| compound | space group | case | measured | functional | remark | result |
|---|---|---|---|---|---|---|
| WOCl₄ (tungsten tetrachloride oxide) | I4 | - | formation enthalpy -671.11 kJ/mol (single crystal, 298.15 K, solution calorimetry) | DFT (PBE) | - | ΔH_f -1.25 eV per atom |
| BiCdO2Cl | P21/m | - | - | MS2 | - | ΔH_f -1.22 eV per atom |
| BeAl₂O₄ (beryllium aluminium oxide) | Pnma | r2SCAN-optimized structure | band gap 9.0 eV (chrysoberyl, single crystal) | QSGW | - | computed smallest direct gap 11.34 eV |
| InBa₂SbSe₅ | Cmc2₁ | - | volume 29.56 Å³/atom (153 K, diffraction) | r2SCAN+D3 | - | cell volume per atom 29.9 A^3/atom |
| sillenite-type Bi₁₂GeO₂₀ | - | - | volume 15.82 Å³/atom (diffraction) | PBE0 | - | cell volume per atom 16.1 A^3/atom |
| Zn3In2S6 | P3m1 | on the r2SCAN+rVV10 structure | band gap 2.8 eV (optical absorption) | r2SCANh | - | computed smallest direct gap 0.80 eV |
| orthorhombic molybdic anhydride | - | - | volume 12.69 Å³/atom (diffraction) | HSE06+D3 | D3 may have made this false | cell volume per atom 12.6 A^3/atom |
| Ta₅Ge₃ | I4/mcm | - | - | optB88-vdW | - | ΔH_f -0.32 eV per atom |
| CeAl2 | Fd-3m | - | Poisson's ratio 0.168 | vdW-DF3-opt2 | - | aggregate shear modulus 48.4 GPa; effective isotropic Young modulus Y 120 GPa; ν_iso 0.234; elastic tensor component C11 160 GPa; elastic tensor component C12 32.2 GPa; elastic tensor component C13 32.2 GPa |
| Pb₇O₇BBr₃ | C2/c | r2SCAN-optimized structure | - | CAM-B3LYP | - | computed smallest direct gap 5.61 eV |
| α-SrSiO3 | C2/c | - | a = 12.305, b = 7.129, c = 10.861 Å (single crystal, single-crystal diffraction, on the paper's own axes) | SCAN | - | lattice parameter a 12.289 Å; unit cell dimension b 7.123 Å; c 10.856 Å; unit-cell angle β 111.57 degrees |
| ThSi2-type BaGe2 | I41/amd | - | - | DFT (r2SCAN) | - | ΔH_f -0.58 eV per atom |
| thiospinel zinc thiochromite | - | - | - | DFT (PBE) | - | elastic tensor component C33 132 GPa; elastic tensor component C44 45.0 GPa; elastic tensor component C66 45.0 GPa |
| LaCuOTe (lanthanum copper oxytelluride) | P4/nmm | - | - | HSEsol | - | ΔH_f -2.11 eV per atom |
| hexagonal Laves phase zirconium dialuminide | - | - | a = 5.282, c = 8.748 Å (Zn2Mg type) | rev-vdW-DF2 | - | lattice parameter a 5.276 Å; c 8.738 Å |
| rock-salt europium monotelluride | - | - | EuTe (Fm-3m): highest zone-centre phonon 110 cm⁻¹ (at 5 K, by far-infrared transmission, on a film) | r2SCAN+rVV10 | without LO-TO splitting | maximum zone-center phonon frequency (no LO-TO splitting) 116 1/cm |